DFT results

- chalcopyrite magnesium silicon arsenide, Te-on-Si substitution, 1/8 substitution: r²SCAN unit cell dimension a 5.940 Å, c lattice constant 10.97 Å, ⟨dNN⟩ (dopant site, 4-fold coordination) 2.775 Å, ΔV_atom/V_atom 3.449 %
- Ti2W7 in No. 164, Ta-on-W substitution (next to 4 Ti and 10 W), 1/28 substitution: r²SCAN unit cell dimension a 4.488 Å, c lattice constant 8.188 Å, ⟨dNN⟩ (dopant site, 14-fold coordination) 2.939 Å, ΔV_atom/V_atom 0.419 %
- wolframite-type nickel tungstate: PBEsol (remark: not the ground state) unit cell dimension a 4.530 Å, lattice constant b 5.624 Å, c lattice constant 4.893 Å [experimental value: a = 4.6, b = 5.666, c = 4.912 Å (powder X-ray diffraction, on the paper's own axes)]
- F2Ra2Te in No. 139: r²SCAN unit cell dimension a 4.505 Å, c lattice constant 14.42 Å